Calculations on InAlN2 (P3m1) (+1.5% uniaxial strain along [0001]) with r2SCAN yield a computed E_gap of 0.91 eV. When Al0.5In0.5N (alloy, wurtzite, P63mc) is measured, the optical gap is 2.56 eV (film, sputtered on sapphire, degenerate n-type 10^20-10^21 cm-3, Burstein-Moss shifted).
Calculations on WMoSeTe3 (P3m1) (-2% biaxial strain in the (0001) plane) with rev-vdW-DF2 yield a computed E_gap of 0.63 eV.
With SCAN, we obtain for monoclinic Hf2WTiO8 (C2/m, monoclinic) (+1.6% (010) biaxial strain) a computed E_gap of 0.00 eV.
Calculations on a sheet of indium sulfide with PW91 yield a computed E_gap of 1.11 eV.
Calculations on cubic cesium zirconium iodide (Fm-3m, cubic) (+0.8% (001) biaxial strain) with PBEsol yield a computed E_gap of 1.64 eV.
Calculations on Hf3ZrMo8 (R3m) with PBEsol yield a computed E_gap of 0.00 eV.
With PBE, we obtain for tetragonal Fe2Co3Ni3 (P-4m2, tetragonal) (biaxially strained by -2.4% in the (001) plane, cell otherwise fixed) a computed E_gap of 0.00 eV.
With PBE, we obtain for HfVN2 (Pmmn) a computed E_gap of 0.00 eV.
Calculations on trigonal InGaAlN3 (P3m1, trigonal) with optB88-vdW yield a computed E_gap of 0.79 eV.
Calculations on trigonal Zn6SeS2Te3 (P31m, trigonal) with HSE06@PBE yield a computed E_gap of 1.19 eV.
With r2SCAN, we obtain for orthorhombic ZrTi2N3 (Immm, orthorhombic) a computed E_gap of 0.00 eV.
Calculations on Mn3Si (Pm-3m) (on the lattice of Ni3Si) with PBE yield a computed E_gap of 0.00 eV. Experiment gives unstrained Mn3Si (Fm-3m) a band gap of 0 eV (a metal, no gap).
Calculations on monoclinic Ti2NiAl5 (P2, monoclinic) with PBEsol yield a computed E_gap of 0.00 eV.
With SCAN, we obtain for trigonal CdZnO2 (P3m1, trigonal) a computed E_gap of 0.33 eV.
Calculations on a sheet of Bi4S3Te3 (+0.8% biaxial strain in its plane) with HSE06 yield a computed E_gap of 0.92 eV.
Calculations on monoclinic Be3Zn3S4Se2 (Cm, monoclinic) (under uniaxial strain of +1% in the [001] direction, other dimensions fixed) with HSE06@PBE yield a computed E_gap of 3.88 eV.
With PBE, we obtain for Nb7MoN8 (Pmm2) (+1.6% biaxial strain in the (010) plane, other dimensions held) a computed E_gap of 0.00 eV.
With rev-vdW-DF2, we obtain for rhombohedral SnPbSeTe (R3m, rhombohedral) (under uniaxial strain of -3.6% in the [0001] direction, other dimensions fixed) a computed E_gap of 0.00 eV.
Calculations on beta-Ge3N4 (P63/m) (+1.5% uniaxial strain along [1-100]) with B3LYP yield a computed E_gap of 3.95 eV.
Calculations on Ga2GeSiO7 (Cm) with HSEsol yield a computed E_gap of 4.61 eV.
Calculations on rhombohedral Al2PAs (R3m, rhombohedral) (-3% (0001) biaxial strain) with r2SCAN yield a computed E_gap of 1.34 eV.
Calculations on rhombohedral GeGa2Te4 (R-3m, rhombohedral) (uniaxial [0001] strain of -1.5%) with rev-vdW-DF2 yield a computed E_gap of 0.00 eV.
Calculations on hexagonal zirconium nitride (P63/mmc, hexagonal) (+3% (0001) biaxial strain) with revPBE yield a computed E_gap of 0.00 eV. Measurements on unstrained ZrN (NaCl type, Fm-3m) find a band gap of 0 eV (a metal, no gap).
With revTPSS, we obtain for Sc3Al2N5 (R-3m) (-4.5% biaxial strain in the (0001) plane, other dimensions held) a computed E_gap of 0.26 eV.